Crystal	Symmetry	Case	Theory	Remark	Result	lab value
rhombohedral Li₂Co₃NbO₈	R-3m, no. 166	uniaxial strain ε = -3% along [1-100]	PBE	-	lattice parameter a 5.722 Å; cell length c 14.13 Å; crystal density 5.017 g/cm3; nearest-neighbor distance averaged over all atoms 1.916 Å; minimum first-shell distance around Co 1.908 Å; distance from cobalt to the furthest atom in its first coordination sphere 1.956 Å	-
LaAlSi	I41md	+2% biaxial strain in the (001) plane, other dimensions held	PBE	-	min. optical phonon freq. at Γ (imag. as negative) 100.7 1/cm	-
Y2O3	R-3c	-1.5% biaxial strain in the (0001) plane	PBE	-	min. optical phonon freq. at Γ (imag. as negative) 144.6 1/cm; mean electronic dielectric constant ε_∞ 4.129; static refractive index n(0) averaged over directions 2.032; extraordinary minus ordinary refractive index -0.045	unstrained Y2O3 (Ia-3): electronic permittivity = 3.72 (square of refractive index), refractive index = 1.92 (mean index)
B1 sodium bromide	-	-	PBE+D3(BJ)	-	mean electronic dielectric constant ε_∞ 2.909; static refractive index n(0) averaged over directions 1.706; extraordinary minus ordinary refractive index 0.000	electronic permittivity = 2.6 (rocksalt, long-wavelength electronic), refractive index = 1.6412 (B1, at 589 nm)
hexagonal ordered InGa₀.₅Al₀.₅O₃	P-6m2, no. 187	-	PET-OMAD-S (machine-learned potential)	-	mean atomic volume 11.3 Å³/atom	-
orthorhombic Ta₄Nb₄SiCN₄	C222, no. 21	-	PBEsol	-	mean atomic volume 12.8 Å³/atom	-
monoclinic InGaAlAs₃	Cm, no. 8	-	MACE-MPA-0 (machine-learned potential)	-	min. optical phonon freq. at Γ (imag. as negative) 47.03 1/cm	-
rhombohedral Ba₂Zr₇O₁₆	R-3, no. 148	-	rigid-ion Morse (force field)	-	mean atomic volume 13.4 Å³/atom	-
tetragonal ordered GaP₀.₅Sb₀.₅	P-4m2, no. 115	-	SevenNet-0 (machine-learned potential)	-	arithmetic mean of the Voigt and Reuss shear moduli 19.56 GPa; E_VRH 52.32 GPa; elastic stiffness coefficient c11 80.50 GPa; elastic stiffness coefficient c12 33.87 GPa; elastic stiffness coefficient c13 43.30 GPa; elastic stiffness coefficient c33 82.43 GPa	-
AlBAs2	P-6m2	-	PBEsol	doubtful	density of states within about 0.2 eV of the Fermi energy 0.053 states/eV per atom	-
cubic cesium lead iodide	-	-	vdW-DF2	-	bulk modulus B_0 17 GPa	CsPbI3 (orthorhombic Pnma): bulk modulus = 27.7 GPa (298 K, synchrotron XRD)
tetragonal ordered CdS₀.₅Se₀.₅	P-4m2, no. 115	uniaxial strain ε = -1% along [100]	PBE	without LO-TO splitting	top zone-centre optical mode 238 1/cm	-
orthorhombic ordered Si₀.₅Sn₀.₅ZrO₄	Amm2, no. 38	-	MACE-MPA-0 (machine-learned potential)	-	min. optical phonon freq. at Γ (imag. as negative) 88.18 1/cm	-
TaNb4N5	Amm2	+1.6% biaxial strain in the (010) plane	PBEsol	-	density of states within about 0.2 eV of the Fermi energy 0.087 states/eV per atom; E_strained − E_unstrained 12.04 meV per atom; average in-plane stress (tensile positive) 11.44 GPa	-
β-CrPO4	Cmcm	-	PBE	not the ground state	computed energy gap 1.00 eV	-
rhombohedral ordered Ta₁.₅Nb₁.₅Sn	R32, no. 155	-	MACE-MPA-0 (machine-learned potential)	-	min. optical phonon freq. at Γ (imag. as negative) 60.78 1/cm	-
CdSnO2	P21/m	at 2 GPa	PBE0@PBE	-	computed min. direct gap 2.199 eV	-
rock-salt niobium nitride	-	at the lattice parameters of HfN	PW91	-	bulk modulus B_0 216 GPa	unstrained NbN (Fm-3m): bulk modulus = 292 GPa (single crystal, from measured single-crystal elastic constants)
SbNbO4	Cmmm	-	LDA	-	mean atomic volume 13.0 Å³/atom	SbNbO4 (Pna21): volume = 13.47 Å³/atom (diffraction)
CaTi2GeO6	Fm-3m	-	PBEsol	-	mean atomic volume 11.3 Å³/atom	-
stannite-type copper cadmium tin selenide	-	-2.4% isotropic strain within the (001) plane	PBE+D3(BJ)	-	mean atomic volume 24.3 Å³/atom	unstrained Cu2CdSnSe4 (I-42m): volume = 24.26 Å³/atom (diffraction)
NiCu3Al4	P4/mmm	-	PBEsol	-	lattice parameter a 2.936 Å; cell length c 11.67 Å; crystal density 5.899 g/cm3; nearest-neighbor distance averaged over all atoms 2.523 Å; minimum first-shell distance around Al 2.488 Å; distance from aluminum to the furthest atom in its first coordination sphere 2.978 Å	-
orthorhombic AgCdInSb₂	Cmc2₁, no. 36	-	PBE	-	density of states within about 0.2 eV of the Fermi energy 0.371 states/eV per atom	-
2H-tungsten diselenide	-	+1% isotropic strain within the (0001) plane	LDA	-	E_strained − E_unstrained 2.898 meV per atom; average in-plane stress (tensile positive) 2.366 GPa	-
Nb3MoSe8	Pmm2	-	LAK	doubtful: it includes the strain energy of another functional's geometry	heat of formation -0.80 eV per atom	-
aluminum chloride (AlCl₃)	-	ultrathin sheet, +1% in-plane biaxial strain	r2SCAN	-	nearest-neighbor distance averaged over all atoms 2.331 Å; thickness excluding van der Waals radii 2.643 Å; minimum first-shell distance around Cl 2.331 Å; distance from chlorine to the furthest atom in its first coordination sphere 2.331 Å	-
rhombohedral ScMnNi₄In₂	R-3m, no. 166	-0.75% isotropic strain within the (0001) plane	MACE-MPA-0 (machine-learned potential)	-	E_strained − E_unstrained 1.301 meV per atom; average in-plane stress (tensile positive) -1.900 GPa	-
h-zirconium ruthenium phosphide	P-62m, no. 189	-	PBEsol	-	mean atomic volume 14.9 Å³/atom	-
monoclinic Zn₃S₂Se	Cm, no. 8	-	vdW-DF2	-	mean atomic volume 23.4 Å³/atom	-
M'-type lutetium tantalate	-	+1.5% [010] uniaxial strain, lateral dimensions fixed	AM05	-	orientationally averaged effective hole mass (harmonic average) 1.775 m₀	-
tetragonal Ga₂AlC₂	I4/mmm, no. 139	-	PBEsol	without LO-TO splitting	top zone-centre optical mode 687 1/cm	-
trigonal ordered CuCl₀.₅Br₀.₅	P3m1, no. 156	-	optB88-vdW	-	computed energy gap 0.31 eV	-